rMS-RPBEl gives P substituting for Se (P_Se) (site 5 of 5) in HfPt2SSe5 in #156 (1 in every 20 substituted) (remark: doubtful: it includes the strain energy of another functional's geometry) a substitution energy of 2.01 eV.

In the lab, LiP (P21/c) shows a volume of 15.58 Å³/atom (diffraction). r²SCAN gives LiP in #14 a volume of 15.7 Å³ per atom.